Computed values

Calculations on sylvite (ClK) (at 8 GPa) with PBE0@PBE yield a calculated direct gap E<sub>g</sub>,dir of 8.336 eV. In the lab, ClK (NaCl structure, Fm-3m) at ambient pressure shows a band gap of 8.48 eV.
With HSE06@PBE, we obtain for rocksalt MgS in No. 225 (ε_[110] = +1.5%, uniaxial) a calculated direct gap E<sub>g</sub>,dir of 4.780 eV.
With GW (G0W0@PBE), we obtain for CuAu-ordered AlAs<sub>2</sub>Ga in No. 115 a calculated direct gap E<sub>g</sub>,dir of 1.877 eV.
Calculations on C in Fd-3m with PBE0@PBE yield a calculated direct gap E<sub>g</sub>,dir of 7.635 eV. In experiments on it, the smallest direct gap is 7.3 eV (diamond, 298 K).
With vdW-DF-cx, we obtain for H<sub>3</sub>KMg in No. 221 a calculated direct gap E<sub>g</sub>,dir of 4.612 eV.
With PBE0@PBE, we obtain for zincblende OZn (+2% (001) biaxial strain, out-of-plane dimension fixed) a calculated direct gap E<sub>g</sub>,dir of 3.047 eV. In experiments on unstrained OZn (zinc blende, F-43m), the band gap is 3.27 eV.
Calculations on MgMoN<sub>2</sub> in No. 194 (at 16 GPa) with GW (G0W0@PBE) yield a calculated direct gap E<sub>g</sub>,dir of 2.220 eV.
With PBEsol, we obtain for BN in F-43m a calculated direct gap E<sub>g</sub>,dir of 8.858 eV. Measurements on BN (hexagonal (layered), P63/mmc) find a smallest direct gap of 6.42 eV (film, 300 K, photocurrent excitation spectroscopy).
Calculations on Al<sub>2</sub>AsSb in No. 115 (+2% (001) biaxial strain, out-of-plane dimension fixed) with rSCAN yield a calculated direct gap E<sub>g</sub>,dir of 1.001 eV.
Calculations on CdH<sub>2</sub>O<sub>2</sub> in No. 164 (under biaxial strain of -0.8% in the (0001) plane) with r²SCAN0 yield a calculated direct gap E<sub>g</sub>,dir of 4.798 eV.
With PBE0@PBE, we obtain for HSeY in No. 187 ([11-20] axis strained by +2.4%, remaining dimensions unchanged) a calculated direct gap E<sub>g</sub>,dir of 3.311 eV.
With HSE06, we obtain for AsMgNa in No. 129 a calculated direct gap E<sub>g</sub>,dir of 1.784 eV.